Calculated properties

- ScPdAs (F-43m): r²SCAN+rVV10 bulk elastic modulus 122 GPa
- potassium iron arsenide KFeAs₂ (Cm): r²SCAN V/N 24.2 Å^3/atom
- cesium molybdenum fluoride CsMo₂F₇ (P4/mmm): r²SCAN+U calculated energy gap 4.06 eV
- sodium nickel fluoride NaNi₃F₁₂ (R-3): r²SCAN+U V/N 11.7 Å^3/atom
- tungsten cobalt boride W₂Co₂₁B₆ (Fm-3m): r²SCAN ΔEf -0.13 eV/atom
- Ag2BaGeS4 (I-42m), temperature: 300, doping: 20: a constant relaxation time in r²SCAN with spin-orbit coupling Seebeck coefficient at room temperature and an electron concentration of 10²⁰ cm⁻³ in the constant relaxation time approximation -37 μV/K, constant-relaxation-time thermoelectric power for 10²⁰ holes/cm³ at room temperature 78 μV/K
- cesium niobium telluride CsNb₃Te₃ (P6₃/m): r²SCAN+rVV10 ΔEf -0.65 eV/atom
- KCoMnF7 (P-1): r²SCAN+U magnetization M 0.00 μB/atom
- spinel MnFe2O4 (Fd-3m): r²SCAN+U+rVV10 calculated energy gap 0.99 eV [measured: MnFe2O4 (Fd-3m): band gap 1.5 eV (nanostructure, 6 nm, diffuse reflectance)]
- potassium nickel fluoride KNiF₄ (Pbam): r²SCAN+rVV10 V/N 13.2 Å^3/atom
- Cs-Pd-Sn compound Cs₄PdSn₄ (P4₂/n): HSE06 calculated energy gap 1.18 eV
- EuPdH3 (Pm-3m): r²SCAN bulk elastic modulus 95 GPa
- K-Mg-Zn-Sn compound K₄MgZnSn₂ (Pmma): r²SCAN ρ 2.85 g/cm³, signed distance to the hull of all other phases (positive above) 54 meV atom⁻¹, E_coh 1.83 eV/atom, electronic DOS g(EF) 0.01 per eV per atom
- Mn-Ga compound Mn₂Ga₃ (P4/m): r²SCAN ρ 7.35 g/cm³, signed distance to the hull of all other phases (positive above) 28 meV atom⁻¹, E_coh 3.17 eV/atom, electronic DOS g(EF) 0.30 per eV per atom
- copper manganese bromide CuMnBr₄ (P2/c): r²SCAN+U+rVV10 largest atomic magnetic moment 4.41 μB, μ_0M_s 0.30 T, Fermi-level spin polarization magnitude 100 %, energetic preference for ferromagnetism over the lowest-lying alternative ordering 5 meV per magnetic atom
- LiCaBi (P-62m): HSE06 calculated energy gap 1.18 eV